Within DFT (r2SCAN), ZnHfN2 [R-3m] is found to have a theoretical band-gap energy of 1.6 eV.

Within hybrid DFT (HSE06), As2HgO6 [P-31m, trigonal] is found to have a theoretical band-gap energy of 2.6 eV.

Within DFT (r2SCAN), Si3N4 [C2/m] is found to have a theoretical band-gap energy of 3.9 eV. Measurements on Si3N4 (amorphous) find a band gap of 5.0 eV (stoichiometric).

Within DD-RSH-CAM with spin-orbit coupling, Ba9Hg2Te9 [I4/mmm, tetragonal] is found to have a theoretical band-gap energy of 1.8 eV.

ZnScGaTiO6 [P-1] was studied in DD-RSH-CAM with spin-orbit coupling, where its theoretical band-gap energy equals 6.2 eV.

Within hybrid DFT (HSE06), Al2LiMg2NaTe8Zn2 [P-4, tetragonal] is found to have a theoretical band-gap energy of 2.7 eV.

zirconium oxide (ZrO2) [P42/nmc, tetragonal] was studied in PBE0, where its theoretical band-gap energy equals 6.5 eV. As measured, ZrO2 (P42/nmc) has a band gap of 5.8 eV (tetragonal).

Within hybrid DFT (HSE06), SbAsTe3 [C2/m] is found to have a theoretical band-gap energy of 0.5 eV.

Within r2SCANh, Cu2Se4SiSr [C2, monoclinic] is found to have a theoretical band-gap energy of 1.8 eV.

CsSc16Te20 [P-6m2, hexagonal] was studied in r2SCAN+rVV10, where its theoretical band-gap energy equals 0.0 eV.

Within DFT (r2SCAN), NaLaTi2O6 [Pmn21] is found to have a theoretical band-gap energy of 2.6 eV.

Within hybrid DFT (HSE06), elemental silicon (Si) [P-31m, trigonal] is found to have a theoretical band-gap energy of 1.2 eV. In the lab, Si (diamond cubic, Fd-3m) shows a band gap of 1.1 eV.

germanium monoarsenide (GeAs) [C2/m, monoclinic] was studied in hybrid DFT (HSE06), where its theoretical band-gap energy equals 1.5 eV. As measured, it has a band gap of 0.8 eV (monoclinic layered, single crystal, 77 K, scanning tunnelling spectroscopy).

Within hybrid DFT (HSE06), AgNpO4 [Pbcm, orthorhombic] is found to have a theoretical band-gap energy of 2.1 eV.

B16Cd2PbTi10 [P3m1, trigonal] was studied in DFT (PBEsol), where its theoretical band-gap energy equals 0.0 eV.

cubic double perovskite barium yttrium tantalate was studied in hybrid DFT (HSE06), where its theoretical band-gap energy equals 5.0 eV. Measurements on it find a band gap of 4.6 eV (powder, diffuse reflectance).

Within DFT (r2SCAN), Li2Mg2Te3 [Cmcm, orthorhombic] is found to have a theoretical band-gap energy of 2.9 eV.

Within DFT (r2SCAN), NThZr2 [Cmmm, orthorhombic] is found to have a theoretical band-gap energy of 0.0 eV.

Ca15O16Zn [F-43m, cubic] was studied in r2SCAN0, where its theoretical band-gap energy equals 6.6 eV.

Cu4Te2SI [I-42m] was studied in DFT (r2SCAN), where its theoretical band-gap energy equals 0.0 eV.

Al2As8Ge3Zn3 [I-43m, cubic] was studied in HSE06 with spin-orbit coupling, where its theoretical band-gap energy equals 0.8 eV.

Within hybrid DFT (HSE06), BCr2O6V [Pnma, orthorhombic] is found to have a theoretical band-gap energy of 2.9 eV.

orthorhombic zinc tantalate was studied in DD-r2SCANH with spin-orbit coupling, where its theoretical band-gap energy equals 6.2 eV. Experimentally, ZnTa2O6 (Pbcn) has a band gap of 4.36 eV.

Within hybrid DFT (HSE06), O5RaSn2 [P-1, triclinic] is found to have a theoretical band-gap energy of 4.0 eV.

Within hybrid DFT (HSE06), In(SeH)Se [Cc] is found to have a theoretical band-gap energy of 2.2 eV.

Within DFT (r2SCAN), NSi24Ti36 [P4/m, tetragonal] (spin-unpolarized) is found to have a theoretical band-gap energy of 0.0 eV.

La4O28Rb4Ta7Tc [Cm, monoclinic] was studied in G0W0 with spin-orbit coupling, where its theoretical band-gap energy equals 2.1 eV.

Ca7CuO16Zn8 [P21, monoclinic] was studied in r2SCANh, where its theoretical band-gap energy equals 2.9 eV.

Within hybrid DFT (HSE06), Al2GeMgP4 [Pc, monoclinic] is found to have a theoretical band-gap energy of 1.9 eV.

FeGdSc30Se32Te16 [Pmm2, orthorhombic] was studied in hybrid DFT (HSE06), where its theoretical band-gap energy equals 1.2 eV.

As6Ge5O25 [R-3, rhombohedral] was studied in hybrid DFT (HSE06), where its theoretical band-gap energy equals 4.8 eV.

NaOH·H2O [Pbca] was studied in hybrid DFT (HSE06), where its theoretical band-gap energy equals 6.0 eV.